CeFeGe3 (I4mm) was studied in DFT (r2SCAN), where its cell volume per atom equals 18.0 Å^3/atom.
In the lab, unstrained WP2 (Cmc21) shows a band gap of 0 eV (a metal, no gap). orthorhombic tungsten diphosphide (WP2) (Cmc21) (biaxially strained by +1% in the (001) plane) was studied in DFT (PBEsol), where its calculated energy gap equals 0.00 eV.
cubic Cu1 Ga2 Pd1 (Fm-3m) was studied in DFT (PBEsol), where its E_f equals -0.31 eV atom⁻¹.
tetragonal ordered Ge0.25Si0.75C (P-4m2) was studied in DFT (r2SCAN), where its low-frequency dielectric constant equals 10.0.
Li2InScSe3S (P1) was studied in DFT (r2SCAN), where its E_f equals -1.38 eV atom⁻¹.
tetragonal B1 Pd1 (I41/amd) was studied in DFT (r2SCAN), where its D_calc equals 9.207 g/cm³, its average nearest-neighbour interatomic distance equals 1.999 Å, its lattice parameter along the a axis equals 3.362 Å, its unit cell dimension c equals 14.96 Å and its average distance from the Pd site to its 7 nearest neighbors equals 2.406 Å.
In experiments on V2AsC (P63/mmc), the band gap is 0 eV (MAX phase, a metal, no gap). Within hybrid DFT (HSE06), V2AsC MAX phase is found to have a calculated energy gap of 0.00 eV.
Within hybrid DFT (HSE06), rhombohedral Ir1 K1 S2 (R3m) (ε_[0001] = -1.5%, uniaxial) is found to have a calculated lowest direct bandgap of 2.451 eV, a ΔE vs. the undeformed cell of 1.296 meV atom⁻¹ and a uniaxial stress (tension positive) of -1.385 GPa.
tetragonal Hf1 O6 Sc1 Ta1 (P42nm) (+4.5% strain along [100], no Poisson relaxation) was studied in DFT (r2SCAN), where its calculated energy gap equals 3.80 eV.
Within hybrid DFT (HSE06), rhombohedral Ag1 I6 In1 Na1 Y1 (R3) (biaxially strained by -2% in the (0001) plane) is found to have a lattice parameter along the a axis of 7.764 Å, a unit cell dimension c of 22.94 Å, a D_calc of 4.559 g/cm³, an average nearest-neighbour interatomic distance of 3.090 Å, a smallest first-neighbour distance of iodine of 3.028 Å and a maximum first-shell bond length around iodine of 3.543 Å.
orthorhombic Ag2 Cd1 Pb1 S2 Se2 (Fmm2) was studied in DFT (r2SCAN), where its cell volume per atom equals 27.0 Å^3/atom.
Within PET-OMAD-S (machine-learned potential), tetragonal C1 Hf2 N2 Ti1 (I4/mmm) is found to have an E_f of -1.66 eV atom⁻¹.
orthorhombic Co1 Cu2 Ni3 Sn2 (Fmmm) was studied in r²SCAN+SOC, where its cell volume per atom equals 12.9 Å^3/atom.
orthorhombic ordered MgS0.25Te0.75 (Amm2) was studied in PET-OMat-S (machine-learned potential) (remark: without LO-TO splitting), where its highest phonon wavenumber at q = 0 (without LO–TO splitting) equals 294 cm⁻¹.
Within SCAN+rVV10, rhombohedral Br1 Ca1 N1 Sr1 (R-3m) is found to have an E_f of -1.68 eV atom⁻¹.
Within r²SCAN+D3(BJ), cubic Cd1 F6 Th1 (Fm-3m) is found to have an electron band mass of 0.72 m₀.
Within MACE-MPA-0 (machine-learned potential), monoclinic Li1 O2 Rb1 Zn1 (C2/m) is found to have a bulk modulus K of 48 GPa.
Within hybrid DFT (HSE06), SrLaCu2Sb2 (P-3m1) is found to have an average DOS within approximately ±0.2 eV of the Fermi level of 0.317 states/eV per atom.
Ag2HgBr2I2 (P1) (+1.5% biaxial strain in the (010) plane, other dimensions held) was studied in DFT (PBEsol) (remark: doubtful), where its low-frequency dielectric constant equals 9.0.
hexagonal C3 Se1 Zn3 (P-6m2) was studied in HISS, where its average DOS within approximately ±0.2 eV of the Fermi level equals 0.100 states/eV per atom.
Within PET-OMat-S (machine-learned potential), hcp Ag (P63/mmc) (+6.75% shear strain between [0001] and [11-20]) is found to have a lowest zone-center optical phonon frequency (negative if imaginary) of 56.03 cm⁻¹.
trigonal Br3 Li6 N1 (P-3m1) was studied in hybrid DFT (HSE06), where its D_calc equals 3.032 g/cm³, its average nearest-neighbour interatomic distance equals 2.341 Å, its lattice parameter along the a axis equals 3.763 Å, its unit cell dimension c equals 13.19 Å and its average distance from the Br site to its 6 nearest neighbors equals 2.680 Å.
NaAgCdSnO4 (I-4) was studied in SevenNet-l3i5 (machine-learned potential), where its cell volume per atom equals 16.8 Å^3/atom.
Within DFT (PBEsol), Ca4SeTe3 (Cmmm) (remark: without LO-TO splitting) is found to have a highest phonon wavenumber at q = 0 (without LO–TO splitting) of 239 cm⁻¹.